DFT results

r²SCAN+rVV10 run on Ga4Se3S in P21/m finished: volume per atom = 23.9 Å³ per atom
DFT-r2SCAN run on SnInO3 in P-31m, #162 finished: volume per atom = 17.1 Å³ per atom
DFT-HSE06 run on Al2BeSiN4 in I-42m, #121 finished: volume per atom = 9.4 Å³ per atom
r²SCAN+U run on GeVF5 in C2/c, #15 finished: volume per atom = 14.1 Å³ per atom
DFT-r2SCAN run on Ru7Lu4Ge6 in Im-3m, #229 finished: volume per atom = 16.5 Å³ per atom [measured: volume 16.45 Å³/atom (diffraction)]
DFT-HSE06 run on Sn5W8O22 in P63/m finished: volume per atom = 13.9 Å³ per atom
vdW-DF-cx run on TmTe5 in Cmcm, #63 finished: volume per atom = 33.9 Å³ per atom
DFT-HSE06 run on Ba2HfTiO6 in Fm-3m finished: volume per atom = 13.5 Å³ per atom
DFT-r2SCAN run on InCuTi in P63/mmc, #194 finished: volume per atom = 16.7 Å³ per atom
DFT-r2SCAN run on In5Bi2Te in Fmm2 finished: volume per atom = 29.7 Å³ per atom
DFT-HSE06 run on CdCu2Cl4 in P-42m, #111 finished: volume per atom = 24.6 Å³ per atom
DFT-r2SCAN run on AlFe2Dy in P-3m1, #164 finished: volume per atom = 16.7 Å³ per atom
DFT-r2SCAN run on Ni2Ir in Cmcm finished: volume per atom = 11.9 Å³ per atom
DFT-r2SCAN run on KY(SeO3)2 in Pnma finished: volume per atom = 16.8 Å³ per atom [measured: volume 16.55 Å³/atom (298 K, diffraction)]
DFT-r2SCAN run on Ce5Si3 in I4/mcm, #140 finished: volume per atom = 25.0 Å³ per atom
DFT-HSE06 run on W5Ag4O17 in P-1, #2 finished: volume per atom = 14.5 Å³ per atom
r²SCAN+U run on GdFeO3-type lanthanum titanium trioxide finished: volume per atom = 12.6 Å³ per atom [measured: volume 12.52 Å³/atom (diffraction)]
r²SCAN+D4 run on PtNb2Te6 in C2/m, #12 finished: volume per atom = 26.9 Å³ per atom
DFT-r2SCAN run on GaZn2NaTe4 in I-42m, #121 finished: volume per atom = 31.4 Å³ per atom
DFT-r2SCAN run on Sr4Se3 in Pm-3m, #221 finished: volume per atom = 35.0 Å³ per atom
r²SCAN+rVV10 run on Pb3TiO5 in P21 finished: volume per atom = 17.2 Å³ per atom
HSEsol run on Au2SrS2 in I41/amd, #141 finished: volume per atom = 23.6 Å³ per atom
r²SCAN+rVV10 run on Bi2Te in P-3m1, #164 finished: volume per atom = 35.0 Å³ per atom
DFT-r2SCAN run on Cu3KTe3 in R-3, #148 finished: volume per atom = 27.4 Å³ per atom